First-principles data

CdPbSSe in P3m1, trigonal; r2SCAN; electron effective mass m* 0.28 m_e
Li6CaCl8 in Fm-3m; LDA; wavenumber of the lowest-lying optical phonon at the Brillouin zone centre (negative if imaginary) 102.0 cm^-1
CdSeTeZn in R3m, rhombohedral, (0001) biaxial strain, ε = -1.6%; PBE; lattice parameter a 4.298 Å; c lattice constant 21.59 Å; density 5.542 g/cc; nearest-neighbor distance averaged over all atoms 2.565 Å; shortest Te–neighbor distance in the first coordination shell 2.648 Å; largest Te–ligand distance in the first coordination shell 2.838 Å
zinc-blende AlP in F-43m; PBEsol+D3(BJ) (remark: without LO-TO splitting); highest Γ-point phonon frequency 447 cm^-1 [expt.: zone-centre TO phonon = 54.5 meV (zincblende)]
Zn<sub>2</sub>Ge (zinc germanide) in Fd-3m, cubic; PBEsol; formation energy per atom 0.18 eV per atom
GeS, atomically thin sheet, in-plane ε<sub>xx</sub> = ε<sub>yy</sub> = +0.75%; RPBE; electron affinity 3.14 eV
ordered W<sub>0.5</sub>Mo<sub>0.5</sub>Te<sub>2</sub> in P-6m2, hexagonal; GW (G0W0@PBE); calculated E<sub>g</sub> (direct) 1.262 eV
Mo<sub>2</sub>S<sub>4</sub>Se<sub>2</sub>W in Cm, monoclinic, under uniaxial strain of -0.75% in the [010] direction; PBE+D3(BJ); harmonic mean of the directional hole effective masses 0.754 m_e; E<sub>strained</sub> − E<sub>unstrained</sub> 0.717 meV atom⁻¹; uniaxial stress (tension positive) -1.592 GPa
intermetallic AgCu<sub>2</sub>In in F-43m, cubic; PBE; formation energy per atom 0.08 eV per atom
Cl<sub>2</sub>F<sub>6</sub>VW in Fm-3m, cubic; PBE; largest local magnetic moment (spin contribution) 2.498 μ_B
AlAs<sub>6</sub>Ga<sub>7</sub>N<sub>2</sub> in R3m, rhombohedral; MACE-MPA-0 (machine-learned potential); wavenumber of the lowest-lying optical phonon at the Brillouin zone centre (negative if imaginary) 29.94 cm^-1
MgZnSn<sub>2</sub>O<sub>6</sub> (magnesium zinc tin oxide) in R3, rhombohedral; rigid-ion Morse (force field); cell volume per atom 11.3 A^3/atom
F<sub>6</sub>In<sub>2</sub>Si in Fm-3m, cubic; rev-vdW-DF2; calculated E<sub>g</sub> (direct) 3.759 eV
MoB<sub>2</sub> (molybdenum boride) in P6/mmm, hexagonal, at the lattice parameters of VB<sub>2</sub>; PET-MAD-S 1.6 (machine-learned potential); bulk elastic modulus 457 GPa [expt.: MoB2 (P6/mmm): bulk modulus = 317 GPa (powder, synchrotron XRD in a diamond anvil cell to 32.1 GPa)]
intermetallic RuNiCu in P3m1, trigonal; r2SCAN (remark: doubtful: it includes the strain energy of another functional's geometry); formation energy per atom 0.20 eV per atom
Ga<sub>3</sub>NSe<sub>3</sub> in P-62m, hexagonal, external pressure of 1.5 GPa; vdW-DF-cx (remark: doubtful); electron effective mass m* 0.46 m_e
ordered Sc<sub>0.5</sub>In<sub>0.5</sub>N in C2/m, monoclinic; SevenNet-0 (machine-learned potential) (remark: without LO-TO splitting); highest Γ-point phonon frequency 554 cm^-1
NbMoSe2Te2, sheet, +3% biaxial strain in its plane; PBEsol; calculated bandgap energy 0.00 eV
ordered Ta<sub>1.5</sub>Nb<sub>0.5</sub>O<sub>5</sub> in Pm, monoclinic, (100) biaxial strain, ε = +1.5%; PBE; calculated E<sub>g</sub> (direct) 2.151 eV
ordered MnS<sub>0.5</sub>Te<sub>0.5</sub> in Pm, monoclinic, under uniaxial strain of +0.75% in the [100] direction; HSE06; largest local magnetic moment (spin contribution) 4.278 μ_B
HfTiNb2N4 in Pmm2; PBE; formation energy per atom -1.49 eV per atom
ordered Hf<sub>1.5</sub>Ti<sub>1.5</sub>N<sub>2</sub> in R32, rhombohedral, external pressure of 8 GPa; r2SCAN; cell volume per atom 12.1 A^3/atom
TiCoNiSi<sub>6</sub> (titanium cobalt nickel silicide) in P3m1, trigonal; SevenNet-0 (machine-learned potential); Voigt–Reuss–Hill shear modulus 38.87 GPa; Young's modulus (Voigt–Reuss–Hill average) 107.7 GPa; C11 203.6 GPa; C12 138.7 GPa; C13 121.1 GPa; C33 239.0 GPa
C<sub>2</sub>Ge<sub>3</sub>Si<sub>4</sub>Sn in Cm, monoclinic, under uniaxial strain of -1% in the [001] direction; PBEsol; lattice parameter a 12.10 Å; unit-cell edge length b 3.662 Å; c lattice constant 8.784 Å; density 4.593 g/cc; nearest-neighbor distance averaged over all atoms 2.060 Å; shortest Si–neighbor distance in the first coordination shell 1.871 Å
BN in F-43m, -1.6% biaxial strain in the (001) plane; HSEsol; calculated E<sub>g</sub> (direct) 10.49 eV [expt.: BN (hexagonal (layered), P63/mmc): smallest direct gap = 6.42 eV (film, 300 K, photocurrent excitation spectroscopy)]
ordered ZrSb<sub>1.25</sub>P<sub>0.75</sub> in Pm, monoclinic; PBE (remark: doubtful: it includes the strain energy of another functional's geometry); formation energy per atom -0.58 eV per atom
intermetallic PtAg<sub>3</sub> in Pm-3m, cubic; vdW-DF2; formation energy per atom -0.03 eV per atom
CaO<sub>6</sub>PbRuZr in F-43m, cubic; PBE; cell volume per atom 13.2 A^3/atom
intermetallic Ir<sub>3</sub>AgCu<sub>4</sub>Al<sub>8</sub> in Cm, monoclinic, (100) biaxial strain, ε = +0.5%; PET-OMAD-S (machine-learned potential); E<sub>strained</sub> − E<sub>unstrained</sub> 0.574 meV atom⁻¹; mean in-plane stress (negative in compression) 1.250 GPa
Hf<sub>2</sub>ZrVO<sub>8</sub> (hafnium zirconium vanadium oxide) in Cmmm, orthorhombic, (001) biaxial strain, ε = -2.4%; PBEsol; cell volume per atom 11.4 A^3/atom
HfS<sub>3</sub>SeSn, atomically thin sheet; PBE; electron affinity 6.18 eV
TiMoRu2 in P4/mmm; PET-OMat-S (machine-learned potential); cell volume per atom 14.7 A^3/atom